First-principles data

Formula & Symmetry & Method & Result & experiment \\
\hline
AgLaBaS$_3$ & C2/m & r2SCAN+rVV10 & n(Ag 4d) per atom summed over filled states 9.9; silver 4d band centre (filled states only, valence band top at zero) -3.12 eV; n(Ba 5p) per atom summed over filled states 6.0; barium 5p band centre (filled states only, valence band top at zero) -12.21 eV; n(La 5d) per atom summed over filled states 1.8; n(La 4f) per atom summed over filled states 0.2 & - \\
AuCuCoLa$_2$ & Cmcm & r²SCAN & average volume per atom 24.2 Å³/atom & - \\
Sn$_2$Ba$_2$Sb$_2$As & C2/m & r2SCAN+rVV10 & unsigned quadrupole coupling constant (QCC) of As 199 MHz; highest NQR transition frequency for As 99.6 MHz & - \\
Ni$_2$FeMo & I4/mmm & r²SCAN & principal EFG component V$_{zz}$ at the Ni site -1.09 ×10²¹ V/m²; asymmetry parameter η of the Ni EFG tensor 0.00; unsigned quadrupole coupling constant (QCC) of Ni 4.27 MHz; highest NQR transition frequency for Ni 2.13 MHz & - \\
Bi$_4$As$_3$Te & Pm & r2SCAN+rVV10 & ρλ along the worst axis 26.5 ×10⁻¹⁶ Ω m² & - \\
InRhEr & P$\bar{6}$2m & r²SCAN & average volume per atom 20.6 Å³/atom & volume 20.59 Å³/atom (diffraction) \\
CaZrFe2Si2C & Cm & r²SCAN & Fermi-level DOS projected onto Ca 3d orbitals (per eV per Ca atom) 0.22; Fermi-level DOS projected onto Zr 4d orbitals (per eV per Zr atom) 0.50; Fermi-level DOS projected onto Fe 3d orbitals (per eV per Fe atom) 0.63; Fermi-level DOS projected onto Si 3p orbitals (per eV per Si atom) 0.14; Fermi-level DOS projected onto C 2p orbitals (per eV per C atom) 0.098 & - \\
Rh$_3$K$_2$RbF$_{12}$ & R$\bar{3}$m & r²SCAN & n(F 2p) per atom summed over filled states 5.6; fluorine 2p band centre (filled states only, valence band top at zero) -4.28 eV & - \\